Computed values

formula  symmetry  case  measured  functional  remark  top zone-centre optical mode [cm⁻¹]
half-Heusler TiPtGe  F-43m  +2% uniaxial strain along [001], other dimensions held  -  LDA  without LO-TO splitting  243
V2ZrScSb2  I4mm  -  -  HSE06  without LO-TO splitting  292
Mg3O2Se  Immm  -  -  SevenNet-0 (machine-learned potential)  without LO-TO splitting  365
WAl6O12  R-3  at 6 GPa  -  PBEsol  without LO-TO splitting  901
CaAg2SiSTe3  Cm  -  -  HSE06  without LO-TO splitting  483
Mo3TiB4  Pmm2  -  -  PBEsol  without LO-TO splitting  700
B2 CuPd  -  -0.5% isotropic strain within the (111) plane  -  HSE06  without LO-TO splitting  214
Na2N3Br  P4/mbm  -  -  PBEsol  without LO-TO splitting  2225
ZnCd5SSe5  R3  +1% equibiaxial strain in (0001), other strain components zero  -  HSE12s  without LO-TO splitting  263
Ag2AsGaO4  P-3m1  on the lattice of Ag2InGaO4  -  r2SCAN  without LO-TO splitting  659
rock-salt niobium(IV) carbide  Fm-3m  +2.25% uniaxial strain parallel to [111]  unstrained NbC (Fm-3m): zone-centre TO phonon = 17 THz (zone-centre optical mode, TO and LO not distinguished)  optB88-vdW  without LO-TO splitting  497
white tin (elemental tin)  -  +1% [001] uniaxial strain, lateral dimensions fixed  Sn (β-Sn, I41/amd): highest zone-centre phonon = 126.6 cm⁻¹ (Γ5 mode, zero-pressure value of fit to pressure data, Raman spectroscopy)  LDA+SOC  without LO-TO splitting  134
ZrTi2CuN  P4/mmm  -  -  HSE06  without LO-TO splitting  684
Zn4MgSe5  R-3m  -  -  PBEsol  without LO-TO splitting  277
chalcopyrite copper gallium selenide  I-42d  -  highest zone-centre phonon = 257 cm⁻¹ (polarised infrared reflectivity)  LDA  without LO-TO splitting  252
NiAs-type ScTe  P63/mmc  -  -  r2SCAN  without LO-TO splitting  212
InB3P2As2  Amm2  -  -  HSE12s  without LO-TO splitting  731
CsIF  I4/mmm  -  -  r2SCAN  without LO-TO splitting  238
AlSc2F9  P-3m1  -0.8% isotropic strain within the (0001) plane  -  r2SCAN+D3(BJ)-ATM  without LO-TO splitting  712
NbTaV2C4  Pmm2  -  -  MACE-MPA-0 (machine-learned potential)  without LO-TO splitting  643
Zn2AgHf  Fm-3m  -  -  PBEsol  without LO-TO splitting  189
CaCs2Cl2I2  I4/mmm  -1.5% uniaxial strain parallel to [100]  -  r2SCAN  without LO-TO splitting  265
KRb4H5  R-3m  -  -  PET-OMat-S (machine-learned potential)  without LO-TO splitting  702
CuCs3F6  P-1  -  -  HISS  without LO-TO splitting  518
CaBaF4  I41/amd  lattice fixed to that of SrCaF4  -  PBEsol  without LO-TO splitting  416
PtSe  R3m  +3% isotropic strain within the (0001) plane  -  HSE06  without LO-TO splitting  220
delta′-niobium mononitride  P63/mmc  -1.5% uniaxial strain parallel to [1-100]  -  HISS  without LO-TO splitting  730
FeGa2Al6  P-62m  -  -  r2SCAN  without LO-TO splitting  332
Zn3HgS4  Cm  at 1 GPa  -  Stillinger-Weber (force field)  without LO-TO splitting  467
AgNCO  Cmcm  -  -  LDA  doubtful: it relaxed to a cell whose proportions differ from the given one's by over 8%; without LO-TO splitting  2168
ZrNi2Ag3  P6/mmm  -  -  r2SCAN  without LO-TO splitting  328
Zn5S3Te2  C2  +3% uniaxial strain along [010]  -  PET-OMat-S (machine-learned potential)  without LO-TO splitting  287